Calculations on Co3GeSi2 (Pmc2_1, orthorhombic) with r2SCAN meta-GGA yield an average volume per atom of 12.0 A^3/atom.
Calculations on RbAlGe2O6 (C2) with r2SCAN+rVV10 yield an average volume per atom of 16.9 A^3/atom.
Calculations on Na2AgBi (Cmme, orthorhombic) with r2SCAN+rVV10 yield an average volume per atom of 27.6 A^3/atom.
With revPBE+D3, we obtain for CH4O2Se (P-1, triclinic) an average volume per atom of 10.4 A^3/atom.
Calculations on Ti2Mn2BeSi (C2/m, monoclinic) with r2SCAN meta-GGA yield an average volume per atom of 13.1 A^3/atom.
Calculations on LuCuAs2 (P4/nmm, tetragonal) with r2SCAN+rVV10 yield an average volume per atom of 17.6 A^3/atom.
Calculations on MnVF5 (C2/c, monoclinic) with r2SCAN+U yield an average volume per atom of 13.3 A^3/atom.
With r2SCAN meta-GGA, we obtain for NaSn3 (I4_132, cubic) an average volume per atom of 27.2 A^3/atom.
With DFT (PBE), we obtain for LuMn2Si2 (I4/mmm, tetragonal) an average volume per atom of 15.2 A^3/atom.
Calculations on BaUIr2 (R-3m) with HSE06 hybrid DFT yield an average volume per atom of 26.6 A^3/atom.
Calculations on CaScNi4 (F-43m, cubic) with r2SCAN meta-GGA yield an average volume per atom of 14.1 A^3/atom.
With r2SCAN meta-GGA, we obtain for Ti3O (P6_322, hexagonal) an average volume per atom of 13.5 A^3/atom. In experiments on Ti3O (P-31c), the volume is 13.72 Å³/atom (diffraction).
With r2SCAN+D4, we obtain for hexagonal mercury oxide (P3_121, trigonal) an average volume per atom of 16.4 A^3/atom. Experimentally, HgO (Imm2) has a volume of 16.13 Å³/atom (diffraction).
Calculations on Rb3BeCl5 (Fm-3m, cubic) with r2SCAN+rVV10 yield an average volume per atom of 33.1 A^3/atom.
With DFT (PBE), we obtain for Mn2Ni3Pt3 (R-3m, rhombohedral) an average volume per atom of 13.5 A^3/atom.
Calculations on ScTiRh2 (I4/mmm) with r2SCAN meta-GGA yield an average volume per atom of 15.6 A^3/atom.
Calculations on K2HfS3 (C2/c, monoclinic) with r2SCAN meta-GGA yield an average volume per atom of 25.1 A^3/atom.
With DFT (PBE), we obtain for Cs4CoO4 (I-42m) an average volume per atom of 33.0 A^3/atom.
With r2SCAN meta-GGA, we obtain for BaMnS6 (R-3, rhombohedral) an average volume per atom of 22.1 A^3/atom.
Calculations on ordered AgTe0.5S1.5 (Cmc2_1, orthorhombic) with r2SCAN+rVV10 yield an average volume per atom of 23.2 A^3/atom. When AgTe0.5S1.5 (Cc) is measured, the volume is 22.90 Å³/atom (diffraction).
With r2SCAN meta-GGA, we obtain for Na3MnO4 (Pmn21) an average volume per atom of 14.5 A^3/atom.
Calculations on LiCuSe (P4/nmm, tetragonal) with r2SCAN meta-GGA yield an average volume per atom of 16.6 A^3/atom.
Calculations on IrSn (P2_1/m, monoclinic) with DFT (PBE) yield an average volume per atom of 19.7 A^3/atom. In experiments on IrSn (P63/mmc), the volume is 19.05 Å³/atom (diffraction).
Calculations on SbSCl7 (P-1, triclinic) with r2SCAN+D4 yield an average volume per atom of 28.7 A^3/atom.